First-principles data

crystal, symmetry, system, experiment, method, remark, mean atomic volume [Å^3/atom]
Ni3B, Pnma, at 12 GPa, "Ni3B (Pnma) at ambient pressure: volume = 9.48 Å³/atom (293 K, diffraction)", r²SCAN, -, 8.8
sulvanite-type copper tantalum sulfide, -, -, -, GGA-PBE, -, 21.8
L12 PdAu₃, -, -, -, r²SCAN, -, 17.1
Sr₃Hf₂TaO₉, No. 164, -, -, GGA-PBEsol, -, 13.5
Mg₃Hg₃Zn₂S₈, No. 12, -, -, MACE-MPA-0+D3(BJ) (machine-learned potential), -, 20.1
RbVO₂, No. 123, -, -, GGA-PBEsol, -, 14.3
W₂Mo₂S₃Te₅, No. 6, -2.4% (001) biaxial strain, -, rev-vdW-DF2, -, 21.7
CoAg3, P-6m2, -1% biaxial strain in the (0001) plane, -, GGA-PBE, -, 16.0
C₅Si₉, No. 160, -, -, GFN1-xTB (tight binding), doubtful: it relaxed to a cell whose proportions differ from the given one's by over 8%, 13.9
thiospinel tricobalt tetrasulfide, -, -, volume = 14.91 Å³/atom (diffraction), GGA-PBE, -, 14.3
Rb₃BrI₂, No. 123, -, -, LDA, -, 36.5
TiWO₅, No. 9, -, -, PET-MAD-S 1.6 (machine-learned potential), -, 11.4
Ta₃WMo₃, No. 160, -0.75% (0001) biaxial strain, -, EAM (force field), -, 16.5
2H-gallium antimonide, -, -, -, GGA-PBE, -, 29.8
LuAuSn, F-43m, -, volume = 23.58 Å³/atom (diffraction), GGA-PBE, -, 24.5
WP, P-6m2, -, WP (Pnma): volume = 14.39 Å³/atom (diffraction), PET-OMat-S (machine-learned potential), -, 14.6